Calculated properties

Calculations on HgMgS2 (P63mc) with GW (G0W0 from PBE) yield a calculated Eg^dir of 1.429 eV.
With B3LYP, we obtain for MgHfO3 (C2/m) a calculated Eg^dir of 5.924 eV.
With rev-vdW-DF2, we obtain for 2H-WSe2 ((0001) plane strained biaxially by -2.25%, remaining dimensions unchanged) a calculated Eg^dir of 1.799 eV. When unstrained WSe2 (2H, P63/mmc) is measured, the smallest direct gap is 1.73 eV.
Calculations on ZnCdSn2O6 (R3) with PBE0@PBE yield a calculated Eg^dir of 3.684 eV.
With HSE06@PBE, we obtain for beta-Ge3N4 (P63/m) (+0.8% uniaxial strain along [0001]) a calculated Eg^dir of 3.276 eV.
Calculations on CsRbNiF6 (F-43m) with hybrid DFT (HSE06) yield a calculated Eg^dir of 4.435 eV.
With TASK, we obtain for defect chalcopyrite CdAl2Se4 (I-4) a calculated Eg^dir of 3.695 eV. When CdAl2Se4 (I-4) is measured, the band gap is 3.08 eV (13 K, optical energy gap).
Calculations on lithium niobite (LiNbO2) (-1% (11-20) biaxial strain) with HSE06@PBE yield a calculated Eg^dir of 2.325 eV.
Calculations on K6Si2O7 (P21/c) (uniaxial strain ε = +0.8% along [010]) with DFT (LDA) yield a calculated Eg^dir of 3.491 eV.
Calculations on RbMgF3 (Pm-3m) (fixed CsMgF3 cell) with HSE06@PBE yield a calculated Eg^dir of 9.059 eV.
With hybrid DFT (HSE06), we obtain for rutile (TiO2) a calculated Eg^dir of 3.385 eV. Experiment gives TiO2 (P42/mnm) a smallest direct gap of 3.2 eV (rutile).
With rSCAN, we obtain for Ga2AlAs3 (I-4m2) a calculated Eg^dir of 1.321 eV.
Calculations on SnSi5Ge6 (Pm) (uniaxial strain ε = -0.8% along [100]) with DFT (LDA) yield a calculated Eg^dir of 0.343 eV.
Calculations on OsSe2 (Pnnm) with GW (G0W0 from PBE) yield a calculated Eg^dir of 0.569 eV.
Calculations on Ag2Na2Cl3Br (Pmm2) with PBE0@PBE yield a calculated Eg^dir of 4.490 eV.
With DFT (LDA), we obtain for ZrTiO4 (C2) a calculated Eg^dir of 3.514 eV. In experiments on ZrTiO4 (alloy, Pbcn), the band gap is 3.65 eV (diffuse reflectance at room temperature).
With DFT (r2SCAN), we obtain for Sn5CdO6 (Cm) a calculated Eg^dir of 1.101 eV.
With DFT (PBE), we obtain for Cs2MgH2F2 (I4/mmm) (-3% uniaxial strain along [001]) a calculated Eg^dir of 3.945 eV.
Calculations on Ga4Al4P3As5 (Pm) (uniaxial strain ε = +1.6% along [010]) with HSE06@PBE yield a calculated Eg^dir of 1.677 eV.
Calculations on ZrSi3C4 (P3m1) with HSE06@PBE yield a calculated Eg^dir of 2.064 eV.
Calculations on InGaP2 (P3m1) with HSE06@PBE yield a calculated Eg^dir of 1.439 eV. When Ga0.5In0.5P (alloy, F-43m) is measured, the band gap is 1.9 eV (298 K, direct, disordered, lattice-matched to GaAs, spectroscopic ellipsometry).
Calculations on AsSb3Se3Te3 (R3m) with GW (G0W0 from PBE) (remark: doubtful: the step to a band edge, which was taken from another method's bands, may not hold here) yield a calculated Eg^dir of 0.308 eV.
Calculations on a sheet of Hf2ZrS4Se2 (+3.2% uniaxial strain along a shortest lattice vector) with DFT (r2SCAN) yield a calculated Eg^dir of 1.546 eV.
Calculations on NaAgClBr (R3m) with DFT (PBEsol) yield a calculated Eg^dir of 2.198 eV.